ZnMn3Sc8O16 (space group P-4m2, no. 115) by HSE06 -> density 4.11 g/cm³
Sc2AgZn (space group Fm-3m, no. 225), (331) surface by r²SCAN -> work function 3.47 eV
BaLuHO2 (space group Imma, no. 74) by r²SCAN -> shear modulus 50 GPa, Young's modulus 127 GPa
tungsten ditelluride (space group R3m, no. 160) by r2SCAN+rVV10 -> formation energy -0.08 eV per atom [experiment: WTe2 (Pmn21): formation enthalpy -38 kJ/mol (single crystal, 298.15 K, fluorine combustion calorimetry)]
Rb4Nb4SbO6(B2O5)3(BO3) (space group P1, no. 1), gap: HSE06 by the Bethe-Salpeter equation (on r2SCAN's bands) -> binding energy of the lowest singlet exciton by the Bethe-Salpeter equation 1.172 eV, separation of the lowest singlet from the first that isn't dark 0.000 meV, height of the lowest singlet exciton above the lowest triplet 310.1 meV
Mg3ZnO4 (space group Cm, no. 8) by r²SCAN -> bulk modulus 173 GPa
Sn3XeO40H88Cl24 (space group P-1, no. 2) by HSE06 -> calculated band gap 1.49 eV
La2ThO3Te2 (space group P4/nmm, no. 129) by r²SCAN -> net magnetic moment 0.00 μB per atom
ZnIn3P4 (space group P-43m, no. 215) by r2SCAN+rVV10 -> bulk modulus 71 GPa
ThPd5Cd2 (space group P4/mmm, no. 123) by r²SCAN -> net magnetic moment 0.00 μB per atom
Sc4TaC4 (space group R-3m, no. 166) by r²SCAN -> bulk modulus 105 GPa
HoOCl (space group P4/nmm) by r2SCAN+rVV10 (remark: 4f moments left out) -> net magnetic moment 0.00 μB per atom
BiNiF6 (space group P-1, no. 2) by r²SCAN -> largest atomic moment 1.17 μB, size of the spin polarisation at Fermi level 0.00 %
BiScO4 (space group P-1, no. 2) by r2SCAN+rVV10 -> density 6.95 g/cm³, energy above competing phases 24 meV/atom, cohesive energy 5.23 eV/atom
B2 CoAl (space group Pm-3m) by r²SCAN -> net magnetic moment 0.00 μB per atom
BiSn5Se6 (space group P21/m), (100) surface by rev-vdW-DF2 -> surface energy 0.29 J/m²
CsTi8Sb9 (space group P-6m2) by r2SCAN+rVV10 -> volume 24.0 Å³ per atom
LaCo2Al3 (space group Cmcm, no. 63), (100) surface by r²SCAN -> surface energy 1.48 J/m²
MoBO3 (space group R-3c, no. 167) by r2SCAN+U -> net magnetic moment 0.00 μB per atom
Sc2Rh3Si2 (space group Ibam, no. 72), elements: metals by r²SCAN -> energy of the cheapest swap of two unlike atoms 1.57 eV
Li2PbGeS4 (space group I-42m), temperature: 300 by PET-MAD, anharmonic (SCPH), static frequency at 300 K, on a structure that the potential relaxed and DFT didn't -> static frequency of the lowest optical mode at Γ at 300 K by SCPH in a learned potential 35 cm⁻¹
copper(III) oxide (space group Fdd2, no. 43), no spin by r2SCAN+U -> density 5.89 g/cm³
La2Th2Ge3 (space group I213, no. 199) by r²SCAN -> formation energy -0.84 eV per atom
CaBi7V8O32 (space group P1, no. 1) by HSE06 -> calculated band gap with spin-orbit coupling 1.28 eV
CuZn4AlS6 (space group C2, no. 5), (10-1) surface by the study of adsorption in HSE06+D4 (starting from r2SCAN's structures) -> adsorption energy of CO by HSE06+D4 -0.81 eV
Cu2HgSiTe3Se (space group Cm, no. 8) by a search for surface states (r2SCAN+rVV10) (remark: may differ on a face or cut of like energy; a learned potential puts a cut that couldn't be used 0.07 J/m² lower; a narrow gap among heavy atoms, without spin-orbit coupling) -> calculated reach of empty surface states into the gap 0.00 eV, calculated reach of filled surface states into the gap 0.00 eV, calculated part of the gap that surface states fill 0.00 eV
LiMoIn26P26 (space group R3m, no. 160) by r2SCAN+rVV10 -> bulk modulus 67 GPa
NaGaH3 (space group P21/c) by r²SCAN -> formation energy -0.18 eV per atom
K6Ba6In5AlP12 (space group P21212, no. 18) by r2SCAN+rVV10 -> shear modulus 13 GPa, Young's modulus 35 GPa
barium zirconate (space group I4/mcm, no. 140) by HSEsol -> calculated band gap 4.74 eV [experiment: BaZrO3 (perovskite, Pm-3m): band gap 5.0 eV (powder, optical spectroscopy)]
TiV9O25 (space group P1) by r2SCAN+U -> formation energy -2.31 eV per atom
MnPd4In (space group Cmcm), (010) surface by RPBE -> adsorption energy of O by RPBE 0.79 eV, adsorption energy of CO by RPBE -0.86 eV, adsorption energy of O less that of CO by RPBE 1.65 eV